Computed values

[r2SCAN meta-GGA] Mo1 O4 Sn1 (Cmmm): maximum atomic magnetic moment μ_max = 1.03 μ_B, net magnetization = 0.00 T, magnetic energy difference ΔE = E_other − E_FM (lowest-energy other order) = -30.4 meV per magnetic atom
[r2SCAN+U] Gd2Ti2O7 (Fd-3m): maximum atomic magnetic moment μ_max = 6.82 μ_B, net magnetization = 0.00 T, magnetic energy difference ΔE = E_other − E_FM (lowest-energy other order) = -3 meV per magnetic atom [expt.: ordered moment 1.9 μB (pyrochlore, for Gd, 0.25 K, less ordered Gd sublattice (1/4 of sites), 4-k model, neutron diffraction)]
[r2SCAN+U] Cu1 O2 Pt1 (I-4m2): maximum atomic magnetic moment μ_max = 0.65 μ_B, net magnetization = 0.00 T, magnetic energy difference ΔE = E_other − E_FM (lowest-energy other order) = -18 meV per magnetic atom
[r2SCAN+U] Cu2 Lu2 O5 (Pna21): maximum atomic magnetic moment μ_max = 0.67 μ_B, net magnetization = 0.00 T, magnetic energy difference ΔE = E_other − E_FM (lowest-energy other order) = -1 meV per magnetic atom
[r2SCAN+U] Cu2 O5 Y2 (Pmmn): maximum atomic magnetic moment μ_max = 0.61 μ_B, net magnetization = 0.00 T, magnetic energy difference ΔE = E_other − E_FM (lowest-energy other order) = -62 meV per magnetic atom
[r2SCAN meta-GGA] Ca1 Co1 O3 (Pnma): maximum atomic magnetic moment μ_max = 0.97 μ_B, net magnetization = 0.00 T, magnetic energy difference ΔE = E_other − E_FM (lowest-energy other order) = -11 meV per magnetic atom
[r2SCAN+U] As1 Fe1 O4 (I41md): maximum atomic magnetic moment μ_max = 3.95 μ_B, net magnetization = 0.00 T, magnetic energy difference ΔE = E_other − E_FM (lowest-energy other order) = -90.5 meV per magnetic atom [expt.: As1 Fe1 O4 (P21/c): ordered moment 4.01 μB (for Fe, 4.2 K, time-of-flight neutron powder diffraction)]
[r2SCAN meta-GGA] Ta4CrSi3 (I4/mcm): maximum atomic magnetic moment μ_max = 1.95 μ_B, net magnetization = 0.00 T, magnitude of the spin polarization at the Fermi level = 0.00 %, magnetic energy difference ΔE = E_other − E_FM (lowest-energy other order) = -31 meV per magnetic atom
[r2SCAN meta-GGA] RbIrNbO6 (Cm): maximum atomic magnetic moment μ_max = 1.00 μ_B, net magnetization = 0.00 T, magnetic energy difference ΔE = E_other − E_FM (lowest-energy other order) = -19 meV per magnetic atom
[r2SCAN meta-GGA] Fe1 Ni2 S2 (C2): maximum atomic magnetic moment μ_max = 2.95 μ_B, net magnetization = 0.00 T, magnitude of the spin polarization at the Fermi level = 0.00 %, magnetic energy difference ΔE = E_other − E_FM (lowest-energy other order) = -178 meV per magnetic atom
[r2SCAN+U] Ni3 O4 Zn1 (Pm-3m): maximum atomic magnetic moment μ_max = 1.66 μ_B, net magnetization = 0.00 T, magnetic energy difference ΔE = E_other − E_FM (lowest-energy other order) = -111 meV per magnetic atom
[r2SCAN meta-GGA] B1 Co1 O3 (Ama2): maximum atomic magnetic moment μ_max = 1.67 μ_B, net magnetization = 0.00 T, magnetic energy difference ΔE = E_other − E_FM (lowest-energy other order) = -61 meV per magnetic atom
[r2SCAN+U] Fe2OF3 (Amm2): maximum atomic magnetic moment μ_max = 3.93 μ_B, net magnetization = 0.17 T, magnetic energy difference ΔE = E_other − E_FM (lowest-energy other order) = -109 meV per magnetic atom
[r2SCAN+U] Mo2 O6 Sc1 (P21): maximum atomic magnetic moment μ_max = 1.05 μ_B, net magnetization = 0.00 T
[r2SCAN meta-GGA] N3 Ti2 V1 (P-3m1): maximum atomic magnetic moment μ_max = 1.35 μ_B, net magnetization = 0.00 T, magnitude of the spin polarization at the Fermi level = 0.00 %, magnetic energy difference ΔE = E_other − E_FM (lowest-energy other order) = -186 meV per magnetic atom
[r2SCAN meta-GGA] Mg1 Mn1 Se2 (P-4m2): maximum atomic magnetic moment μ_max = 4.28 μ_B, net magnetization = 0.00 T, magnetic energy difference ΔE = E_other − E_FM (lowest-energy other order) = -75 meV per magnetic atom
[r2SCAN meta-GGA] Fe8 Mn1 Sb8 Ta7 (F-43m): maximum atomic magnetic moment μ_max = 3.63 μ_B, net magnetization = 0.00 T, magnetic energy difference ΔE = E_other − E_FM (lowest-energy other order) = -2.5 meV per magnetic atom
[r2SCAN+rVV10] Mn1 Po1 (F-43m): maximum atomic magnetic moment μ_max = 4.40 μ_B, net magnetization = 0.00 T, magnetic energy difference ΔE = E_other − E_FM (lowest-energy other order) = -80 meV per magnetic atom
[r2SCAN+D4] Nb1 V1 (Fd-3m): maximum atomic magnetic moment μ_max = 1.31 μ_B, net magnetization = 0.00 T, magnitude of the spin polarization at the Fermi level = 0.00 %, magnetic energy difference ΔE = E_other − E_FM (lowest-energy other order) = -42.1 meV per magnetic atom
[r2SCAN meta-GGA] Co1 S5 Zn4 (I-4): maximum atomic magnetic moment μ_max = 2.36 μ_B, net magnetization = 0.00 T, magnetic energy difference ΔE = E_other − E_FM (lowest-energy other order) = -3 meV per magnetic atom
[r2SCAN+U] Fe2 Mg1 O4 (Fd-3m): maximum atomic magnetic moment μ_max = 4.03 μ_B, net magnetization = 0.00 T, magnetic energy difference ΔE = E_other − E_FM (lowest-energy other order) = -2 meV per magnetic atom [expt.: ordered moment 2.48 μB (spinel, for Fe, Fe3+ on octahedral B site, 14 mol% Mg on A sites, neutron diffraction), saturation magnetisation 0.138 T (magnesioferrite)]
[r2SCAN meta-GGA] Al1 Zr2 (Cmmm) (remark: the magnetic order is undecided): maximum atomic magnetic moment μ_max = 0.18 μ_B, net magnetization = 0.00 T, magnitude of the spin polarization at the Fermi level = 0.00 %, magnetic energy difference ΔE = E_other − E_FM (lowest-energy other order) = -3 meV per magnetic atom
[r2SCAN meta-GGA] Fe1 La2 O6 Rh1 (P21/c) (remark: the magnetic order is undecided): maximum atomic magnetic moment μ_max = 3.80 μ_B, net magnetization = 0.47 T
[r2SCAN meta-GGA] CoGa2S4 (I-4): maximum atomic magnetic moment μ_max = 2.34 μ_B, net magnetization = 0.00 T, magnetic energy difference ΔE = E_other − E_FM (lowest-energy other order) = -9 meV per magnetic atom